Formula, Space group, Method, Bulk elastic modulus [GPa], experimental value
Bi₂Ge₃O₉, "P6₃/m, no. 176", rVV10, 54, -
ZnCr₂O₄, "Fd3̄m, no. 227", RPBE, 162, bulk modulus = 183.1 GPa (spinel)
CuSe₃Br, "Pmna, no. 53", "r2SCAN+D4, Reuss's bound, as under hydrostatic pressure", 17, -
Mg₁₀Si₃O₁₄(OH)₄, "Pnn2, no. 34", LAK, 155, "Mg10Si3O14(OH)4 (superhydrous phase B, Pnnm): bulk modulus = 132.2 GPa (300 K, Birch-Murnaghan fit, pressure derivative fixed at 5.8, in situ X-ray diffraction)"
Ag, "Fm3̄m, no. 225", revPBE+D3, 118, bulk modulus = 100 GPa (approximate value)
CaSnO₃, "Pnma, no. 62", BEEF-vdW, 138, "bulk modulus = 167.2 GPa (powder, ultrasonic interferometry)"
zinc-blende HgTe, -, RPBE, 28, bulk modulus = 42.3 GPa
stibnite Sb₂S₃, -, "rVV10, Reuss's bound, as under hydrostatic pressure", 29, "bulk modulus = 27.2 GPa (300 K, synchrotron powder XRD)"